Calculated properties

RbLuOS (R3m)
functional: PBEsol
hole mass (harmonic mean over directions): 0.536 m_e

tetragonal In3P2Sb(100) surface (I-4m2), film thickness 6.5 Å
functional: PW91
remark: doubtful: it includes the strain energy of another functional's geometry
surface energy: 0.49 J/m2

antifluorite lithium sulfide (Fm-3m)
functional: PBE
volume: 15.6 Å³/atom
measured: volume 15.62 Å³/atom (diffraction)

triclinic MoReS4 (P-1), substitutional P on the S site (P_{S}) (site 3 of 4), 1 in every 16 substituted
functional: PBE+D3(BJ)
substitution energy: 0.36 eV

monoclinic ordered In0.6Al0.4P0.6As0.4(010) surface (Cm), film thickness 8.2 Å
functional: HSE06@PBE
theoretical band gap: 1.96 eV

monoclinic IrCoGeSi(100) surface (P2_1), film thickness 18.4 Å
functional: optB88-vdW
work function: 4.55 eV

orthorhombic TiNbMo2(010) surface (Imm2), film thickness 4.4 Å
functional: WC
density of states within about 0.2 eV of the Fermi level: 1.289 states/eV per atom

monoclinic BiInS3 (Cm)
functional: r2SCAN+D3(BJ)
mean electron effective mass: 0.83 m_e

2H-molybdenum diselenide, neutral H interstitial (H_{i}), calculated in a cell of 24 atoms
functional: rev-vdW-DF2
remark: doubtful
net spin moment of the cell: 0.221 μB
largest spin moment on one atom: 0.047 μB

monoclinic ordered Sn0.5Ge0.5Sb2Se2Te2 (Cm)
functional: optB88-vdW
volume: 31.1 Å³/atom

Th3Ge2 (P4/mbm), (101) surface, 7.3 Å film
functional: r²SCAN
density of states within about 0.2 eV of the Fermi level: 0.839 states/eV per atom

Hf2MoWO10 (Cm)
functional: PBE
remark: doubtful: it includes the strain energy of another functional's geometry
energy of mixing from HfMoO5 and HfWO5 in the Pm structure: 1.390 meV/atom

trigonal MoVS2Se2 (P3m1)
functional: PBE+D3(BJ)
lattice constant a: 3.220 Å
lattice constant c: 12.08 Å

monoclinic Ru2Rh(001) surface (C2/c), film thickness 10.6 Å
functional: PBE
density of states within about 0.2 eV of the Fermi level: 1.197 states/eV per atom

triclinic Li2CuMoWO8 (P1), neutral Cu-on-Li antisite (Cu_{Li}) (site 2 of 2), calculated in a cell of 26 atoms
functional: PBE
net spin moment of the cell: 2 μB
largest spin moment on one atom: 0.455 μB

trigonal ordered Sn0.5Si1.5Ge3Pb (P31m), neutral vacant Pb site (Va_{Pb}), calculated in a cell of 36 atoms
functional: r2SCAN+rVV10
largest spin moment on one atom: 0.000 μB